Simulation summary

We ran r2SCAN on InTi₃N₂ (#194) and found that its heat of formation is -1.45 eV per atom.

When Al₂Te₃ (#9) is calculated with r2SCAN+rVV10 for the defects, against the other code's G0W0 band edges, the p-type doping limit above the G0W0 VBM is 0.44 eV and the E_CBM(G0W0) − E_F at the n-type doping limit is 0.12 eV.

When KSnSb (P63mc) is calculated with evGW0, the computed E_g is 1.01 eV. Measurements on it find an optical gap of 0.54 eV (from a Tauc plot for an indirect gap, at an unstated temperature, by diffuse reflectance).

When Bi₂GeO₅ (#36) is calculated with HSE06, the computed E_g is 3.76 eV. In experiments on Bi2GeO5 (orthorhombic, Cmc21), the optical gap is 3.35 eV (powder, nanostructure, from absorption edge near 370 nm, nanosheet microflowers, UV-vis diffuse reflectance).

When CaTe2O5 (P21/c) is calculated with r2SCAN, of the electrons alone, at long wavelengths, the birefringence is 0.167 and the refractive index is 1.883.

We ran r2SCAN on SmTiCo₁₁ (#44) and found that its shear modulus G is 70 GPa and its elastic modulus (E) is 185 GPa.

We ran r2SCAN on the D03 Fe₃Al(110) surface and found that its E_ads(O) from r2SCAN is -1.18 eV, its E_ads(N) from r2SCAN is -1.02 eV and its E_ads(N) − E_ads(O) (r2SCAN) is 0.16 eV.

We ran r2SCAN on TmNiC₂ (#38) and found that its B_0 is 178 GPa.